First-principles data

At the SevenNet-l3i5 (machine-learned potential) level, CdZrCSe (P3m1, No. 156) (+2% uniaxial strain along [0001]) shows a strain energy of 1.453 meV per atom and a longitudinal stress in uniaxial tension (+) or compression (−) of 0.962 GPa.
At the DFT (PBEsol) level, Sc3GaN4 (P4/mmm) (on the lattice of Sc3InN4) shows an elastic modulus C$_{33}$ of 247.0 GPa, an elastic modulus C$_{44}$ of 147.3 GPa, a Poisson's ratio ν$_H$ in the Hill approximation of 0.190, a longitudinal sound speed in the polycrystalline material of 8.294 km s⁻¹, a polycrystalline shear wave velocity of 5.131 km s⁻¹ and a θ$_D$ from elastic constants of 745.0 K.
According to PBE+D3(BJ), Zr$_2$SSe$_2$Te (Cm, No. 8) (remark: doubtful) has a DOS within ~0.2 eV of E$_F$ of 0.125 states/eV per atom.
At the DFT (LDA) level, Pb$_2$NBr (R-3m, No. 166) shows a DOS within ~0.2 eV of E$_F$ of 0.152 states/eV per atom and a mean magnitude of the group velocity on the Fermi surface of 5.021 10⁵ m/s.
At the SCAN level, Mo$_4$AlSe$_8$ (F-43m, No. 216) (started as Imm2) (remark: doubtful: it includes the strain energy of another functional's geometry) shows a formation energy per atom of -0.68 eV per atom.
At the rev-vdW-DF2 level, SiAs$_2$CSe$_5$ (P3m1, No. 156) shows a volumetric mass density of 5.374 g/cm3, a mean nearest-neighbor separation of 2.538 Å, an a of 3.702 Å, a c of 15.22 Å and an average nearest-neighbor distance at the 6-coordinate Si site of 2.633 Å.
At the PBE0 level, TiHf$_3$O$_8$ (C2/m, No. 12) shows a calculated E$_g$ (direct) of 4.817 eV.
According to PBEsol+D3(BJ), InGa$_3$P$_3$Sb (Pmm2, No. 25) (+2.4% uniaxial strain along [100], other dimensions held) has a DOS within ~0.2 eV of E$_F$ of 0.015 states/eV per atom.
At the DFT (r2SCAN) level, Ta3Mo4 (C2/m) shows a volumetric mass density of 13.26 g/cm3, a mean nearest-neighbor separation of 2.744 Å, an a of 10.24 Å, a cell length b of 3.205 Å, a c of 7.132 Å and an interaxial angle β in the conventional cell of 97.58 degrees.
At the PET-MAD-S 1.6 (machine-learned potential) level, Li$_7$VAs$_4$ (C2/c, No. 15) (+1.2% shear strain between [100] and [010]) shows a strain energy of 0.203 meV per atom and a tangential stress of 0.316 GPa.
At the DFT (PBEsol) level, In$_3$GaP$_4$ (Amm2, No. 38) (-1.5% biaxial strain in the (001) plane) shows a hole eff. mass (directional harmonic avg.) of 0.139 mₑ, a strain energy of 3.471 meV per atom and an average in-plane normal stress (+ tensile, − compressive) of -1.536 GPa.
At the WC level, CdZnSeTe (P3m1) shows a lowest zone-centre optic mode frequency (negative when imaginary) of 32.78 1/cm.
At the DFT (PBEsol) level, SrSnO2 (P4mm) (remark: doubtful) shows a hole eff. mass (directional harmonic avg.) of 0.654 mₑ.
At the r2SCAN+D3(BJ) level, In$_4$Se$_3$S (P-3m1, No. 164) (P-3m1 order with 17% unlike pairs) shows a cell volume per atom of 28.9 Å^3/atom.
According to DFT (PBE), Pb$_2$ZrTiO$_6$ (P4mm, No. 99) (-3% uniaxial strain along [001], other dimensions held) has a calculated E$_g$ (direct) of 2.883 eV.
Experimentally, Cu (Fm-3m) at ambient pressure has a plasma energy of 8.4 eV (300 K, infrared Drude fit). At the DFT (PBE) level, Cu (at 6 GPa) shows a DOS within ~0.2 eV of E$_F$ of 0.291 states/eV per atom, a mean magnitude of the group velocity on the Fermi surface of 11.01 10⁵ m/s, a ħω_p (directional average) of 9.230 eV and a direction-averaged ρλ of 6.392 10⁻¹⁶ Ω m².
At the DFT (LDA) level, MgCdZn2O4 (Pmm2) (remark: doubtful) shows a mean clamped-ion dielectric constant of 5.196 and a long-wavelength index of refraction (isotropic average) of 2.280.
According to PBE+D4, Cd$_2$SSe (P3m1, No. 156) (+0.5% biaxial strain in the (0001) plane) has an electron effective mass of 0.08 mₑ.
According to DFT (PBE), Na$_2$Bi$_2$S$_3$Te (Cm, No. 8) has an a of 14.28 Å, a cell length b of 4.175 Å, a c of 7.257 Å, a volumetric mass density of 5.355 g/cm3, a mean nearest-neighbor separation of 2.868 Å and an interaxial angle β in the conventional cell of 99.50 degrees.
In the lab, Mg2Sn (antifluorite, Fm-3m) at ambient pressure shows a hole mass of 1.3 m_e. According to DFT (r2SCAN), antifluorite Mg$_2$Sn (Fm-3m, No. 225) (at 1.5 GPa) (remark: doubtful: the gap is so narrow that the bands may be inverted) has a hole eff. mass (directional harmonic avg.) of 0.190 mₑ.
According to DFT (PBE), Lu2FeAl3 (R-3m) has a formation energy per atom of -0.42 eV per atom.
Measurements on MgTiO3 (R-3) find a volume of 10.25 Å³/atom (diffraction). According to PET-OMAD-S (machine-learned potential), ilmenite-type MgTiO$_3$ has a cell volume per atom of 10.2 Å^3/atom.
According to PET-OMat-S (machine-learned potential), Pb$_3$C$_2$Ge (P3m1, No. 156) (remark: doubtful: it includes the strain energy of another functional's geometry) has a formation energy per atom of 1.16 eV per atom.
At the PET-OMat-S (machine-learned potential) level, TiVMnCu (P4mm, No. 99) shows a lowest zone-centre optic mode frequency (negative when imaginary) of 153.4 1/cm.
Experimentally, SiO2 (P41212) has a volume of 14.27 Å³/atom (296 K, diffraction). According to DFT (PBE), α-cristobalite SiO$_2$ has a cell volume per atom of 15.4 Å^3/atom.
According to MACE-MPA-0 (machine-learned potential), Mg$_3$Zn$_2$Se$_5$ (Immm, No. 71) has a VRH shear modulus G of 35.95 GPa, an E$_{VRH}$ of 91.14 GPa, a Poisson's ratio ν$_H$ in the Hill approximation of 0.268, a longitudinal sound speed in the polycrystalline material of 4.801 km s⁻¹, a polycrystalline shear wave velocity of 2.704 km s⁻¹ and a θ$_D$ from elastic constants of 328.8 K.
According to HSE06@PBE, GaAl$_2$Sb$_3$ (I-4m2, No. 119) has a calculated E$_g$ (direct) of 1.328 eV.
At the RPBE level, Al$_2$PAs (R3m, No. 160) shows a cell volume per atom of 22.8 Å^3/atom.
According to MACE-MPA-0 (machine-learned potential), Ti$_2$TaNbO$_8$ (Pnc2, No. 30) (remark: without LO-TO splitting) has a highest-frequency Γ mode without LO–TO splitting of 641 1/cm.
At the DFT (PBEsol) level, Ga$_5$AlAs$_6$ (P3m1, No. 156) shows a hole eff. mass (directional harmonic avg.) of 0.104 mₑ.
At the EAM (force field) level, FeCoNi (Amm2) (+1.5% biaxial strain in the (001) plane) shows a cell volume per atom of 11.4 Å^3/atom.
At the DFT (PBE) level, Pt$_2$Au (P-3m1, No. 164) shows a cell volume per atom of 16.3 Å^3/atom.